Calculated properties

Ag2 Be1 O4 Si1 (#7) | r2SCAN meta-GGA | total magnetic moment per atom: 0.00 μ_B/atom
In1 Li2 Pt1 (#129) | r2SCAN meta-GGA | compression modulus: 68 GPa
In1 Pt2 Te3 (#164) | r2SCAN+rVV10 | total magnetic moment per atom: 0.00 μ_B/atom
La1 O8 Sm1 Ta2 (#5) | r2SCAN meta-GGA | shear elastic modulus: 66 GPa | Young's modulus E: 171 GPa
TaW3O12(NO2) (R-3m) | r2SCAN+U | calculated energy gap: 1.93 eV
Ga13 N11 O2 (#119) | DFT (PBEsol) | theoretical density: 5.98 g/cm3 | energy above the convex hull of competing phases: 116 meV/atom | DOS at EF: 0.10 per eV per atom
Al1 Ge4 In7 Li4 Sb4 (#3) | r2SCAN+rVV10 | compression modulus: 49 GPa
Cd1 Ga2 Ge1 Sb4 (#82) | Meep, on r2SCAN+rVV10 | wire-grid polarizer extinction ratio at 365 nm: 48.8 dB | transmittance of the wire-grid polariser at a wavelength of 365 nm: 60 %
As2 S1 Sc3 (#71) | DFT (PBEsol) | compression modulus: 97 GPa
As3 P1 Sn3 (#199) | r2SCAN+rVV10 | ΔHf: -0.04 eV atom⁻¹
BaPrCuS3 (Pnma) | r2SCAN+rVV10 (remark: 4f levels left out) | calculated smallest direct gap: 1.30 eV; vs experiment: band gap = 2.1 eV (powder)
T′-La2CuO4 | r2SCAN+U | ΔHf: -2.95 eV atom⁻¹
Pt1 Si1 Ti1 (#216), temperature: 900, bands: hse06, carriers: holes, doping: 19 | AMSET without the carriers' screening of phonons (r2SCAN's bands fitted to HSE06's, with spin-orbit coupling) | p-type Seebeck coefficient S (10¹⁹ cm⁻³, 900 K, AMSET): 578 μV/K | maximum p-type power factor at 900 K from AMSET: 53.0 μW/(cm K²) | AMSET best-axis power factor S²σ at optimal hole doping at 900 K: 53.0 μW/(cm K²) | best-to-worst-axis S²σ ratio at 900 K from AMSET, at the hole concentration that maximises the best-axis S²σ: 1.0 | peak p-type ZT at 900 K with an assumed lattice thermal conductivity: 1.98
O9 Ti2 V2 (#15) | r2SCAN+U | total magnetic moment per atom: 0.00 μ_B/atom
c-Zr3N4 (I-43d) | a thermal average over PBEsol's bands (fitted to HSE06's, with spin-orbit coupling) | electron conductivity effective mass (HSE06): 0.415 m_e
As2 Ge2 S7 (#14) | r2SCAN meta-GGA | compression modulus: 8 GPa
Al1 Br3 La2 (#164) | r2SCAN meta-GGA | ΔHf: -1.65 eV atom⁻¹
SbBr4 (Fd-3m), (211) surface | r2SCAN+rVV10 | surface energy γ: 0.07 J/m^2
O6 W1 Y2 (#19) | HSE06 hybrid DFT | total magnetic moment per atom: 0.00 μ_B/atom
Cs4 Cu6 O5 (#190), temperature: 300 | Boltzmann equation in r2SCAN+U | average lattice thermal conductivity at 300 K from the Boltzmann transport equation with r2SCAN+U: 0.35 W/m-K | r2SCAN+U BTE phonon thermal conductivity κph in the direction of poorest heat conduction at 300 K: 0.31 W/m-K | ratio of κph along the most conductive direction to that along the least conductive (300 K, Boltzmann equation, r²SCAN+U): 1.41 | mean relative phonon linewidth at 300 K (r2SCAN+U): 6.7 % | fraction of the lattice thermal conductivity from wave-like tunneling at 300 K in r2SCAN with a Hubbard U correction: 57 %
K2CuVSe2S2 (Fdd2), temperature: 300 | r2SCAN meta-GGA | relative weight of four-phonon processes in the scattering of heat-conducting phonons at 300 K (r2SCAN Boltzmann transport): 20.0 % | phonon MFP at 50% of cumulative κL at 300 K from the Boltzmann transport equation with r2SCAN: 6.0 nm
ZnNi3O4 (Pm-3m), temperature: 300, grain: 20, mass of: Zn, mass: 40.0 | Boltzmann equation in r2SCAN+U, with Zn's mass set to 40 (remark: without scattering by spins) | average lattice thermal conductivity at 300 K (BTE, r2SCAN+U) with the atomic mass of one element changed: 37.63 W/m-K | κL along the highest-κL direction with one element's mass modified (BTE, r²SCAN+U, 300 K): 37.63 W/m-K | lowest directional κL at 300 K (r2SCAN+U, phonon BTE, one element's mass altered): 37.63 W/m-K | ratio of κph in the most conductive direction to that in the least conductive at 300 K with one element assigned a different mass (BTE, r2SCAN with Hubbard U): 1.00 | average isotopically pure lattice thermal conductivity at 300 K (BTE, r2SCAN+U, atomic mass of one element modified): 38.50 W/m-K | a-axis phonon thermal conductivity κph at T = 300 K (Boltzmann transport, r2SCAN with Hubbard U, one element's mass artificially changed): 37.63 W/m-K
F5 Fe1 In1 (#15) | HSE06, on the structure from r2SCAN+U | ion-clamped dielectric constant: 2.27
Cu2 Ge1 (#62) | r2SCAN meta-GGA | volume per atom: 13.2 Å³ per atom